HSE06 hybrid DFT predicts that SnCd<sub>2</sub>SiP<sub>4</sub> [I-4, tetragonal] ((110)-plane biaxial strain: +1.2%) has a theoretical band gap E<sub>g</sub> of 1.9 eV.

AM05 gives Zr3PtRh2Zn3 [P-62m] a cell volume per atom of 17 Å^3/atom.

r2SCAN meta-GGA predicts that Sr2Tl3GaP4 [Cm] has an average distance from Ga to its 4 nearest neighbors of 2.526 Å and an average distance from Tl to its 4 nearest neighbors of 2.724 Å.

HSE06 hybrid DFT predicts that Ga<sub>5</sub>AgTa<sub>2</sub> [P4/mmm, tetragonal] has an electronic density of states near the Fermi level (within about 0.2 eV) of 0.323 states/eV per atom.

optB88-vdW gives GaSb3Se4Te2 [R3m] (+0.8% biaxial strain in the (0001) plane) an electronic density of states near the Fermi level (within about 0.2 eV) of 0.090 states/eV per atom, a strain energy of 0.635 meV atom⁻¹ and an average in-plane normal stress (+ tensile, − compressive) of 0.559 GPa.

mBEEF predicts that GaSrN [P4/nmm, tetragonal] (under uniaxial strain of -1% in the [100] direction) has an electronic density of states near the Fermi level (within about 0.2 eV) of 0.168 states/eV per atom, a strain energy of 0.522 meV atom⁻¹ and a σ<sub>uniaxial</sub> (tensile > 0) of -0.744 GPa.

DFT-LDA predicts that RbLaO2 [P63/mmc] has an electron band mass of 0.48 m0.

GGA-PBEsol predicts that Bi<sub>2</sub>CdCa<sub>2</sub> [Cmc2<sub>1</sub>, orthorhombic] (in the Sr<sub>2</sub>CdBi<sub>2</sub> lattice) has a ⟨d<sub>NN</sub>⟩ of 3.118 Å and an average first-shell bond length around the Ca site of 3.616 Å.

GGA-PBEsol predicts that SnPbGe4S2Te4 [Cm] (+1.5% biaxial strain in the (001) plane) has a theoretical minimum direct energy gap of 0.439 eV.

r2SCAN meta-GGA predicts that MgBa<sub>2</sub>F<sub>6</sub> [I4/mmm, tetragonal] has a theoretical band gap E<sub>g</sub> of 7.6 eV.

r2SCAN+D3(BJ) gives SbAs5P6 [P31m] a ΔE<sub>f</sub> of 0.1 eV/atom.

SCAN gives SnIn<sub>2</sub>CdO<sub>6</sub> [R-3, rhombohedral] (remark: doubtful) a hole conductivity effective mass (directional harmonic mean) of 1.680 m0.

rigid-ion Morse (force field) gives NaCl-type BaO ((001)-plane biaxial strain: +2.4%) a strain energy of 10.21 meV atom⁻¹ and an average in-plane normal stress (+ tensile, − compressive) of 3.059 GPa.

DFT-LDA predicts that Ca<sub>2</sub>Sr<sub>2</sub>IBr<sub>7</sub> [Cm, monoclinic] (remark: doubtful: it includes the strain energy of another functional's geometry) has a ΔH<sub>mix</sub> relative to SrCaI<sub>4</sub> (P2/m) and SrCaBr<sub>4</sub> (P2/m) of 2.962 meV atom⁻¹.

r2SCAN meta-GGA predicts that Cr3Si-type RhNb<sub>3</sub> has a unit-cell parameter a of 5.146 Å, a calculated density of 9.300 g/cm3, a ⟨d<sub>NN</sub>⟩ of 2.649 Å and an average distance from Rh to its 12 nearest neighbors of 2.877 Å. When it is measured, a = 5.115 Å (A15, quenched from 1000 C, X-ray diffraction).

DFT-LDA gives quaternary Heusler SnNiCoMn ((001)-plane biaxial strain: +1%) a net magnetic moment μ of 1.2 μB/atom. Experimentally, unstrained SnNiCoMn (F-43m) has a saturation moment per atom of 1.2 μB (5 K, magnetisation isotherm to 50 kOe).

GGA-PBEsol gives MgPb<sub>2</sub>S<sub>3</sub> [P-3m1, trigonal] an electron band mass of 0.27 m0.

GGA-PBEsol predicts that AgCdPO<sub>4</sub> [I-4, tetragonal] has a static k value of 8.

HISS predicts that Al<sub>2</sub>GaMn [I4/mmm, tetragonal] (remark: doubtful) has a min. optical phonon freq. at Γ (imag. as negative) of 132.0 cm^-1.

GGA-PBEsol gives ZnAu<sub>2</sub>Cu [P4/mmm, tetragonal] a min. optical phonon freq. at Γ (imag. as negative) of 70.24 cm^-1.

r2SCAN meta-GGA gives Al<sub>3</sub>GaAs<sub>2</sub>PSb [Pm, monoclinic] ((001)-plane biaxial strain: +0.5%) a cell volume per atom of 24 Å^3/atom.

GGA-PBEsol gives Sc5GaN6 [P2/m] a θ<sub>D</sub> from the mean sound velocity of 813.3 K.

r2SCAN meta-GGA predicts that Pd<sub>4</sub>CoFeTa<sub>2</sub> [Cmmm, orthorhombic] has a cell volume per atom of 14 Å^3/atom.

MACE-MPA-0 (machine-learned potential) predicts that Ta<sub>2</sub>CaO<sub>6</sub> [C2/m, monoclinic] has a θ<sub>D</sub> from the mean sound velocity of 388.5 K.